DFT results

SnGe (Pmma), at 6 GPa
functional: HSE06
theoretical VBM–CBM gap: 0.00 eV

NiCu5 (C2/m, #12)
functional: PBEsol
theoretical VBM–CBM gap: 0.00 eV

Sc3SeO2 (Immm)
functional: HISS+SOC
theoretical VBM–CBM gap: 0.00 eV

LiAsN2 (I-42d)
functional: DSH
theoretical VBM–CBM gap: 5.94 eV

ordered Cd0.8Zn0.2Te (R3m, #160)
functional: TPSSh
theoretical VBM–CBM gap: 1.46 eV
observed: Cd0.8Zn0.2Te (alloy, F-43m): optical gap = 1.57 eV (300 K, transmission cut-on energy, optical transmission)

Pb4CdSe5 (R-3m)
functional: GW (G₀W₀@PBE)
theoretical VBM–CBM gap: 0.60 eV

InGa5Sb6 (R3), -2% biaxial strain in the (0001) plane
functional: evGW@r²SCAN
theoretical VBM–CBM gap: 0.81 eV

NiSi2P3 (Imm2, #44), +3% uniaxial strain along [100], other dimensions held
functional: LDA
theoretical VBM–CBM gap: 0.00 eV

ordered Hf0.5Zr0.5PdCuAl (P-4m2, #115)
functional: HSE12s
theoretical VBM–CBM gap: 0.00 eV

KAgCdS2 (P2/c)
functional: DD-RSH-CAM
theoretical VBM–CBM gap: 3.68 eV
observed: KAgCdS2 (alloy, P-3m1): band gap = 1.92 eV (diffuse reflectance)

MgZn2Se3 (P31m, #157), on the lattice of MgZn2S3
functional: HSE06
theoretical VBM–CBM gap: 3.36 eV

TiAl2 (Cmcm, #63)
functional: HSEsol
theoretical VBM–CBM gap: 0.00 eV

AgZn2InO4 (I-42m, #121)
functional: HSE06
theoretical VBM–CBM gap: 1.20 eV

BaC2 (C2/c, #15)
functional: LDA
theoretical VBM–CBM gap: 1.70 eV

L10 VIr, -0.5% biaxial strain in the (100) plane
functional: HSE06
theoretical VBM–CBM gap: 0.00 eV

NaRhSe2 (P-3m1, #164)
functional: HSEsol
theoretical VBM–CBM gap: 1.55 eV

Ga2Se3 (Cmc21, #36)
functional: LDA
theoretical VBM–CBM gap: 0.59 eV
observed: Ga2Se3 (β, Cc): band gap = 2.04 eV (77 K, indirect, electroabsorption)

Sr2N2Cl (C2/c), -3% biaxial strain in the (001) plane
functional: HSE06
theoretical VBM–CBM gap: 0.00 eV

Sr4Sb2O (I4mm, #107), -1% uniaxial strain along [001]
functional: PBEsol
theoretical VBM–CBM gap: 0.88 eV

Er2AsO2 (I4/mmm, #139)
functional: r2SCAN
theoretical VBM–CBM gap: 0.00 eV

Cd3Sc3Sb3SeS2 (Cm, #8), on the lattice of Cd3Sc3As3SeS2
functional: BEEF-vdW
theoretical VBM–CBM gap: 0.18 eV

Ru2Pt3 (R-3m, #166), +1.6% biaxial strain in the (0001) plane
functional: HSE06
theoretical VBM–CBM gap: 0.00 eV

ZnHfSiO5 (C2/c, #15)
functional: r²SCAN+D3(BJ)-ATM
theoretical VBM–CBM gap: 4.30 eV

Cd2B (P-3m1, #164)
functional: SCAN+rVV10
theoretical VBM–CBM gap: 0.00 eV